Calculated properties

Crystal	Symmetry	lab value	Functional	Average volume per atom [Å³ per atom]
magnesium orthogermanate (Mg₂GeO₄)	No. 70	Mg2GeO4 (Fd-3m): volume = 10.01 Å³/atom (diffraction)	MACE-MPA-0+D3(BJ) (machine-learned potential)	11.2